{"compound": "Eu", "space_group": "Cmme", "system": "(111) surface", "measured": "Eu (bcc, Im-3m): work function 2.5 eV (photoemission)", "method": "r2SCAN+rVV10", "work function φ [eV]": 3.04}
{"compound": "CaCuPd", "space_group": "Imma", "system": "(121) surface", "method": "r2SCAN", "work function φ [eV]": 3.26}
{"compound": "Ag2Ga5Mg4", "space_group": "P2/m", "system": "(101) surface", "method": "r2SCAN", "work function φ [eV]": 4.25}
{"compound": "Ge4Lu4Ni2Pb", "space_group": "C2/m", "system": "(100) surface, spin-unpolarized", "method": "r2SCAN", "work function φ [eV]": 4.19}
{"compound": "AlCW2", "space_group": "P6_3/mmc", "system": "(10-12) surface", "method": "r2SCAN", "work function φ [eV]": 4.25}
{"compound": "B4Ca", "space_group": "P4/mbm", "system": "(100) surface", "method": "r2SCAN", "work function φ [eV]": 3.60}
{"compound": "TiZn2Ge", "space_group": "P4/mmm", "system": "(110) surface", "method": "PBEsol", "work function φ [eV]": 4.06}
{"compound": "NbRe", "space_group": "Cmmm", "system": "(131) surface", "method": "r2SCAN", "work function φ [eV]": 4.03}
{"compound": "Gd4S3Si", "space_group": "I4/mmm", "system": "(100) surface", "method": "r2SCAN", "work function φ [eV]": 2.78}
{"compound": "CeGeOZn", "space_group": "P4/nmm", "system": "(113) surface", "method": "r2SCAN", "work function φ [eV]": 3.43}
{"compound": "NiPrSi2", "space_group": "Cmcm", "system": "(101) surface, spin-unpolarized", "method": "r2SCAN", "work function φ [eV]": 4.02}
{"compound": "S7Sc5", "space_group": "C2/m", "system": "(31-1) surface", "method": "r2SCAN+rVV10", "work function φ [eV]": 3.62}
{"compound": "Au2La", "space_group": "Imma", "system": "(011) surface", "method": "PBEsol", "work function φ [eV]": 3.23}
{"compound": "B2Nb2Re", "space_group": "P4/mbm", "system": "(201) surface", "method": "r2SCAN", "work function φ [eV]": 4.56}
{"compound": "Tb3Cu2Ge4", "space_group": "C2/m", "system": "(110) surface", "method": "r2SCAN", "work function φ [eV]": 3.43}
{"compound": "CrB-type BV", "system": "(010) surface", "method": "r2SCAN+rVV10", "work function φ [eV]": 3.96}
{"compound": "IrSc3Si3", "space_group": "Pnma", "system": "(201) surface", "method": "r2SCAN", "work function φ [eV]": 3.72}
{"compound": "B2Pt3", "space_group": "R-3c", "system": "(10-14) surface", "method": "r2SCAN", "work function φ [eV]": 5.07}
{"compound": "CaPdZn", "space_group": "Pnma", "system": "(201) surface", "method": "r2SCAN", "work function φ [eV]": 3.18}
{"compound": "Ca3Bi2O", "space_group": "Pbam", "system": "(110) surface", "method": "r2SCAN+rVV10", "work function φ [eV]": 3.80}
{"compound": "Sc4TaRu5", "space_group": "P4/mmm", "system": "(215) surface", "method": "r2SCAN", "work function φ [eV]": 3.68}
{"compound": "OZr6", "space_group": "P-31m", "system": "(0001) surface", "method": "r2SCAN", "work function φ [eV]": 4.02}
{"compound": "GaN2Ti4", "space_group": "P6_3/mmc", "system": "(10-11) surface", "method": "r2SCAN", "work function φ [eV]": 3.77}
{"compound": "Au4Ca3Ga4", "space_group": "Immm", "system": "(001) surface", "method": "r2SCAN", "work function φ [eV]": 4.20}
{"compound": "KMg5Pt2", "space_group": "Immm", "system": "(010) surface", "method": "r2SCAN+rVV10", "work function φ [eV]": 3.28}
{"compound": "Zr3N2", "space_group": "Fddd", "system": "(012) surface", "method": "r2SCAN+rVV10", "work function φ [eV]": 3.16}
{"compound": "Cu2HfGa", "space_group": "P63/mmc", "system": "(10-10) surface", "method": "r2SCAN", "work function φ [eV]": 4.72}
{"compound": "L12 Al3Dy", "system": "(111) surface", "method": "r2SCAN", "work function φ [eV]": 4.13}
{"compound": "La2Ru", "space_group": "R-3m", "system": "(0001) surface", "method": "r2SCAN", "work function φ [eV]": 2.32}
{"compound": "Sc2Mg2Ni", "space_group": "I4/mmm", "system": "(105) surface, no spin", "method": "r2SCAN", "work function φ [eV]": 3.58}
{"compound": "Bi3LaTi", "space_group": "Pbcm", "system": "(110) surface", "method": "r2SCAN+rVV10", "work function φ [eV]": 4.19}
{"compound": "C4ScTa4", "space_group": "P-3m1", "system": "(10-13) surface", "method": "r2SCAN", "work function φ [eV]": 3.96}